Within PBE, tetragonal CaSrTi2O6 (calcium strontium titanium oxide) (P4mm) (-3% biaxial strain in the (001) plane) is found to have an ε_⊥ (normal to the (001) plane) of 12.13 %. Within PBE, orthorhombic Pb3ZrTi2O9 (lead zirconium titanium oxide) (Cmm2) (+3.6% uniaxial strain along [010], other dimensions held) is found to have an energy difference ΔE with respect to the unstrained lattice of 11.46 meV atom⁻¹ and a σ_uniaxial (tensile > 0) of 7.069 GPa. Within PBE, rhombohedral silver chromium disulfide (AgCrS2) (R3m) is found to have a largest on-site spin moment of 3.152 Bohr magnetons. Experimentally, it has an ordered moment of 2.66 μB (for Cr, at 1.5 K, by neutron diffraction, on a powder). Within r²SCAN, monoclinic ZrTaSi4 (zirconium tantalum silicide) (P2) is found to have an atomic volume of 15 Å^3/atom. tetragonal ordered Hf0.25Ti0.75O2 (P-4m2) was studied in GW (G₀W₀@PBE), where its theoretical lowest direct bandgap equals 3.878 eV. rhombohedral GeO6Ti2Zn (R3) was studied in PBE, where its bulk modulus B_0 equals 133 GPa. monoclinic Sc2InGaO6 (scandium indium gallium oxide) (Cm) (+1.5% uniaxial strain along [010], other dimensions held) was studied in r²SCAN, where its theoretical lowest direct bandgap equals 3.597 eV. Within LDA, orthorhombic Ti2TaVSi4 (titanium tantalum vanadium silicide) (Pmm2) (+1.5% biaxial strain in the (001) plane) is found to have a D(E) averaged from about 0.2 eV below to about 0.2 eV above E_F of 0.510 states/eV per atom. GeSnS3Se (P3m1) was studied in vdW-DF2 (remark: doubtful: it includes the strain energy of another functional's geometry), where its formation energy per atom equals -0.1 eV per atom. Within PBE, Sc5In2N7 (I4/mmm) (-2% biaxial strain in the (110) plane) is found to have an ε_⊥ (normal to the (110) plane) of 1.443 %. Within PBEsol, monoclinic LuGaO3 (lutetium gallium oxide) (C2/m) (remark: doubtful: it includes the strain energy of another functional's geometry) is found to have a formation energy per atom of -2.8 eV per atom. Within r²SCAN, rhombohedral B2LaO6Sc (R-3) (+1.5% uniaxial strain along [11-20], other dimensions held) (remark: doubtful) is found to have an electron effective mass m* of 5.39 m_0. trigonal HfZr2N3 (hafnium zirconium nitride) (P-3m1) was studied in PET-OMat-S (machine-learned potential), where its arithmetic mean of the Voigt and Reuss shear moduli equals 131.8 GPa, its polycrystalline Young's modulus (Hill) equals 334.2 GPa, its C11 equals 407.4 GPa, its C12 equals 143.9 GPa, its C13 equals 172.0 GPa and its C33 equals 372.3 GPa. Within r²SCAN, tetragonal HfCoNiSi2 (hafnium cobalt nickel silicide) (I-4m2) is found to have a unit-cell edge length a of 3.688 angstrom, a length of lattice vector c of 9.675 angstrom, a D_calc of 8.892 g/cc, an average nearest-neighbor distance of 2.361 angstrom, a d_min(Si–first shell) of 2.239 angstrom and a maximum first-shell Si–neighbour separation r_max of 2.298 angstrom. trigonal Ga2AlAs3 (gallium aluminum arsenide) (P3m1) (on the lattice of Ga2AlP3) was studied in PBEsol, where its ε_s equals 12. Within PBEsol, PbVH8 (Amm2) (remark: not the ground state) is found to have a D(E) averaged from about 0.2 eV below to about 0.2 eV above E_F of 0.316 states/eV per atom, a spin polarization near the Fermi level of 54.11 % and a largest on-site spin moment of 1.947 Bohr magnetons.